| formula | symmetry | system | functional | remark | result | lab value |
|---|---|---|---|---|---|---|
| ordered In₀.₄Ga₀.₆P₀.₆As₀.₄ | R3m | - | DFT-PBEsol | - | elastic tensor component C44 33.68 GPa; Poisson's ratio (Hill) 0.267; empirical-model Hv 5.799 GPa; polycrystalline P-wave velocity 4.976 km s⁻¹; polycrystalline transverse sound velocity 2.806 km s⁻¹; Debye temperature from elastic constants 325.8 K | - |
| Y-Pd-Sn compound YPd₂Sn | Fm-3m | under an applied pressure of 5 GPa | AM05 | - | V/N 18.0 Å^3/atom | YPd2Sn (Fm-3m) at ambient pressure: volume 18.96 Å³/atom (diffraction) |
| yttrium lutetium vanadium selenide YLuV₂Se₈ | I-4 | +0.75% isotropic strain within the (001) plane | BLYP | - | strain energy 0.657 meV atom⁻¹; mean in-plane stress σ∥ (positive = tensile) 0.519 GPa | - |
| Cu2SiS2Se | Imm2 | - | DFT-PBEsol | - | Debye temperature from elastic constants 353.0 K | - |
| Ba4N2HCl | R-3m | - | PBE0 | - | V/N 25.8 Å^3/atom | - |
| Mo6BGe2 | P-31m | - | MS-PBEl | - | computed E_gap 0.00 eV | - |
| Rh-Ni-Ga compound Rh₃NiGa₂ | P2/m | with the lattice vectors of Rh₃PtGa₂ | DFT-r2SCAN | without LO-TO splitting | highest-frequency Γ mode without LO–TO splitting 221 cm⁻¹ | - |
| strontium copper chromium arsenide SrCuCrAs₂ | F222 | - | r²SCAN+rVV10 | - | density of states N(E) averaged over approximately EF ± 0.4 eV 0.380 states/eV per atom; spin polarisation near the Fermi level 90.36 %; largest local magnetic moment (spin contribution) 3.187 μB | - |